potassium thiotellurite (Cc); r2SCAN (remark: without LO-TO splitting); ω$_{max}$(Γ) 365 1/cm; vs lab value: K2TeS3 (P21/c): highest zone-centre phonon 371 cm⁻¹ (far-infrared spectroscopy)
1T-hafnium diselenide, +1.5% (0001) biaxial strain; LDA; cell volume per atom 23.7 Å³ per atom
Ba3CdN2O (P4/mmm); r2SCAN; formation enthalpy -1.09 eV atom⁻¹
phosphorus(V) fluoride (P6$_3$/mmc), at a pressure of 0.5 GPa; HSE06+D3; minimum optical phonon frequency ω$_{min}$ at the Γ point (imaginary modes negative) 40.62 1/cm